First-principles data

crystal	space group	case	method	remark	result	experimental value
trigonal WNbAlMgN₄	#156	-	r2SCAN	-	total magnetic moment per atom 0.00 μ_B/atom	-
Sr2AuHg	Fm-3m	-	r2SCAN+rVV10	-	crystallographic density Dx 8.32 g/cm3; energy relative to competing phases 56 meV per atom; cohesion energy 2.74 eV per atom; electronic DOS g(EF) 0.78 per eV per atom	-
trigonal Rh₂MnTiSc₂	#164	-	r2SCAN	-	E_f -0.62 eV per atom	-
tetragonal Si₃As₁₆	#122	-	r2SCAN	-	total magnetic moment per atom 0.00 μ_B/atom	-
triclinic VMgCuCaSe₄	#1	-	r2SCAN	-	E_f -1.25 eV per atom	-
LiNbO3-type nickel titanium oxide	-	(10-14)-oriented surface	r2SCAN+U	may be polar	specific surface energy 2.14 J/m^2	-
monoclinic W₂N₃ (ditungsten trinitride)	#8	(11-2)-oriented surface	r2SCAN	-	specific surface energy 2.30 J/m^2	-
cubic GaCu₃O₆	#206	-	r2SCAN	-	crystallographic density Dx 6.03 g/cm3; energy relative to competing phases 107 meV per atom; cohesion energy 4.04 eV per atom	-
YZn4Ge2	Cmc21	-	r2SCAN	-	volume 18.5 Å3/atom	-
Lu2FeCoC2	P-4m2	-	r2SCAN	-	bulk modulus K 135 GPa	-
rhombohedral Cu₂FeMg	#160	-	r2SCAN	-	volume 14.0 Å3/atom	-
orthorhombic Pt₃Sc₂Si₂	#55	-	r2SCAN	-	volume 16.0 Å3/atom	volume 15.87 Å³/atom (298 K, diffraction)